Calculated properties

Formula & Method & Result & experimental value \\
\hline
C-type Sc$_2$O$_3$ & vdW-DF-cx & volume per atom 11.8 A^3/atom & volume = 11.96 Å³/atom (diffraction) \\
antifluorite Rb$_2$O & PBEsol & lattice parameter along the a axis 6.692 Å & a = 6.74 Å (fluorite, X-ray diffraction) \\